When TaIrSrBaO6 (F-43m) is calculated with r²SCAN, the net magnetic moment μ is 0.00 μB/atom. When Sr4Li4Sb3As (Pm) (gap: HSE06, wavelength: 589, thickness: 500) is calculated with r²SCAN with independent particles and HSE06's gap, the spread in the absorption edge across light polarizations is 0.43 eV, the optical absorption coefficient α at 589 nm is 3.92 per μm, the theoretical maximum solar cell efficiency for a film 500 nm thick is 19.5 % and the ε∞ (IPA) is 8.36. When Ta4Cu2O11 (P-1) is calculated with r²SCAN, the shear elastic modulus is 93 GPa and the Young modulus is 241 GPa. We ran r²SCAN on Au9Mg3Ca2 (C222) and found that its density ρ is 11.74 g/cm3, its formation energy ΔEcp relative to the most competing phases is -5 meV atom⁻¹, its atomization energy per atom is 3.49 eV per atom and its N(EF) is 0.25 per eV per atom. We ran r²SCAN on rutile IrO2 and found that its elongation of the equilibrium crystal shape is 1.03, its flatness of the Wulff construction is 1, its surface area fraction of the dominant form on the equilibrium crystal shape is 45 %, its surface energy weighted by Wulff facet area fractions is 1.94 J/m^2, its formation energy E_f of 5 nm NPs is -0.782 eV per atom and its sphericity of the Wulff shape is 0.92. We ran r²SCAN on Sc3AsTe2 (C2/m) and found that its shear elastic modulus is 45 GPa and its Young modulus is 111 GPa. When Pd5Ge3 (C2/c) is calculated with r²SCAN, the bulk modulus K is 148 GPa. When Cu2Ta2Hf2Ge2Si4SeS (P4/nmm) is calculated with r²SCAN, the formation energy per atom is -0.65 eV per atom. When Mo5N6 (P63/mcm) is calculated with r²SCAN, the density ρ is 8.16 g/cm3, the formation energy ΔEcp relative to the most competing phases is 122 meV atom⁻¹, the atomization energy per atom is 5.64 eV per atom and the N(EF) is 0.05 per eV per atom. We ran HSE on LiCsI2 (Cmc21) and found that its calculated band gap Eg is 4.78 eV. When Cu2S (P21) is calculated with HSE, the calculated lowest direct bandgap is 1.70 eV. As measured, Cu2S (γ) has a smallest direct gap of 1.7 eV (film, 300 K, transmission and reflection). When a Hf5Hg4N4(0001) slab (R-3m) is calculated with r²SCAN (remark: on (0001), next to Hg), the r2SCAN E_act for surface dissociation of H2 (gas-phase initial state) is 1.85 eV, the r2SCAN dissociative adsorption energy of H2 (adjacent fragments) is 1.43 eV and the r2SCAN transition-state energy for H2 dissociation is 1.85 eV. We ran HSE on Ti6Na2O13 (C2/m) and found that its formation energy per atom is -3.04 eV per atom. Experimentally, it has a formation enthalpy of -6320 kJ/mol (powder, 298.15 K, hydrofluoric acid solution calorimetry). We ran r²SCAN on a ThAlY2N4H(112) slab (I4/mcm) and found that its IP is 4.38 eV. We ran HSE on SnTi8Ge16O47 (P1) and found that its cell volume per atom is 13.0 Å³ per atom. We ran HSE on TaZnLaBaO6 (P21) and found that its formation energy per atom is -2.91 eV per atom. When a LaKS2(10-14) slab (R-3m) is calculated with r²SCAN+rVV10, the IP is 4.94 eV. When Co8CrTi4Si16O51 (P1) is calculated with r²SCAN+U+rVV10, the formation energy per atom is -2.59 eV per atom. We ran HSE on Ca3Mg5F16 (P21/c) and found that its calculated lowest direct bandgap is 9.12 eV. We ran r²SCAN on Fe3W2Si (P63/mmc) and found that its formation energy per atom is -0.15 eV per atom. We ran r²SCAN on the (132) surface of Fe3AlSi5 (Cmm2) (no spin) and found that its surface energy γ is 2.05 J/m^2. We ran r²SCAN on ThLaB4C2 (Pbam) and found that its formation energy per atom is -0.48 eV per atom. When AlGaK2TeSe3 (Cmmm) is calculated with HSE, the net magnetic moment μ is 0.00 μB/atom. We ran r²SCAN on K2Zn3H8 (Pc) and found that its formation energy per atom is -0.16 eV per atom. We ran r²SCAN+rVV10 on the (021) surface of monoclinic Cu2SiS3 (Cc) (remark: may be polar) and found that its surface energy γ is 0.70 J/m^2. We ran r²SCAN+U on a Ta2CuO6(010) slab (Immm) (remark: may be polar) and found that its surface energy γ is 1.17 J/m^2. When Bi2Ge2S7 (P1) is calculated with HSE, the calculated lowest direct bandgap is 2.75 eV and the calculated energy gap including spin-orbit interaction is 2.27 eV. We ran G0W0 with spin-orbit coupling on SnMgCa3Te5 (R-3m) and found that its calculated band gap Eg is 1.02 eV. We ran rev-vdW-DF2 on PbSe (Cmcm) and found that its net magnetic moment μ is 0.00 μB/atom. When Mo3Ti5 (Pmm2) is calculated with r²SCAN, the density ρ is 6.69 g/cm3, the formation energy ΔEcp relative to the most competing phases is 60 meV atom⁻¹, the atomization energy per atom is 5.07 eV per atom and the N(EF) is 1.42 per eV per atom. When IrOsVMg (P4mm) is calculated with r²SCAN, the cell volume per atom is 14.2 Å³ per atom. We ran r²SCAN on a Pt5ScGe(111) slab (P4/mmm) and found that its WF is 4.92 eV.